Calculated properties

Within GFN1-xTB (tight binding), Ga2AlAs3 (space group Imm2) (-2% biaxial strain in the (001) plane) is found to have an energy relative to the unstrained cell of 5.120 meV/atom and a mean in-plane stress, positive in tension of -1.825 GPa.
HfO2 (space group C2/m) was studied in PET-OMAD-S (machine-learned potential), where its volume equals 14.3 Å³/atom. When HfO2 (P21/c) is measured, the volume is 11.53 Å³/atom (diffraction).
Ni3Cu3Sn2 (space group Pmm2) was studied in TPSS, where its density of states within about 0.2 eV of the Fermi level equals 0.534 states/eV per atom.
Ti3CN2 (space group Cmcm) was studied in PET-OMat-S (machine-learned potential), where its formation energy equals -1.51 eV/atom.
Within DFT (LDA), Mo2SSe2Te (space group P3m1) is found to have a volume of 19.7 Å³/atom.
Within GFN1-xTB (tight binding), CoNi3Si8 (space group Pm-3m) is found to have a volume of 14.5 Å³/atom.
VRuSi (space group F-43m) (same cell size and shape as VNiSi) was studied in DFT (PBEsol) (remark: without LO-TO splitting), where its highest zone-center phonon frequency equals 378 cm-1.
Within r2SCAN+rVV10, W2NCl8 (space group P-1) (remark: doubtful) is found to have a density of states within about 0.4 eV of the Fermi level of 0.382 states/eV per atom.
Mo2Nb4C3N3 (space group P3m1) was studied in DFT (LDA), where its volume equals 10.4 Å³/atom.
Within DFT (LDA), HgZnSe2 (space group P3m1) (biaxially strained by +1.6% in the (10-10) plane, cell otherwise fixed) is found to have an energy relative to the unstrained cell of 5.471 meV/atom and a mean in-plane stress, positive in tension of 2.136 GPa.
Within DFT (r2SCAN), LiPTeO6 (space group Imma) (remark: doubtful) is found to have a hole mass (harmonic mean over directions) of 2.107 m_e.
Within MACE-MPA-0 (machine-learned potential), MnGeO4 (space group Cmmm) ([001]–[010] shear strain: +3%) is found to have an energy relative to the unstrained cell of 3.762 meV/atom and a shear stress of 4.183 GPa.
Within MACE-MPA-0 (machine-learned potential), RuCu2Al (space group Fm-3m) is found to have a volume of 13.0 Å³/atom.
TaCr3Si4 (space group R3) (ε_[0001] = +1%, uniaxial) was studied in PET-OMat-S (machine-learned potential), where its volume equals 13.3 Å³/atom.
Within DFT (r2SCAN), Pb6SeTe5 (space group P-3m1) (+2% strain along [11-20], no Poisson relaxation) is found to have a theoretical band gap of 0.97 eV.
PbSrSn2O6 (space group P-6m2) (P = 1.5 GPa) was studied in DFT (r2SCAN), where its lattice constant a equals 5.642 Å, its lattice constant c equals 5.418 Å, its density equals 6.985 g/cm³, its mean distance to the nearest neighbour equals 2.226 Å, its shortest distance from Sn to its first shell of neighbours equals 2.075 Å and its longest distance from Sn to its first shell of neighbours equals 2.080 Å.
Within PBE+D3, trigonal Se (P = 4 GPa) is found to have a volume of 22.4 Å³/atom. Measurements on Se (P3221) at ambient pressure find a volume of 27.10 Å³/atom (diffraction).
Within DFT (PBEsol), a sheet of PdPtSe2S2 (uniaxial strain εxx = +2.25%, x ∥ shortest lattice vector) is found to have a transverse strain in the plane of -0.094 %.
Within MACE-MPA-0+D3(BJ) (machine-learned potential), wurtzite AlP (space group P63mc) (-3.6% (11-20) biaxial strain) is found to have a lowest optical phonon at the zone centre (negative if imaginary) of 95.86 cm⁻¹.
Within DFT (PBE), a sheet of TiSnSe4 (in-plane εxx = εyy = +1.2%) is found to have a mean distance to the nearest neighbour of 2.623 Å, a height between the outermost atoms of 3.122 Å, a shortest distance from Sn to its first shell of neighbours of 2.729 Å and a longest distance from Sn to its first shell of neighbours of 2.787 Å.
MnFeNiO4 (space group Imma) (ε_[100] = +1.6%, uniaxial) was studied in DFT (LDA), where its net magnetic moment equals 0.14 μB/atom.
FeCoPt2 (space group P4/mmm) was studied in optB88-vdW (remark: doubtful: it includes the strain energy of another functional's geometry), where its energy relative to the Cmmm structure equals 4.12 meV/atom.
Within DFT (PBEsol), Ti8CN3 (space group C222) (+3.6% (001) biaxial strain) is found to have a volume of 13.1 Å³/atom.
LuVHg (space group Fmm2) (-1% (010) biaxial strain) was studied in DFT (PBE), where its net magnetic moment equals 0.00 μB/atom.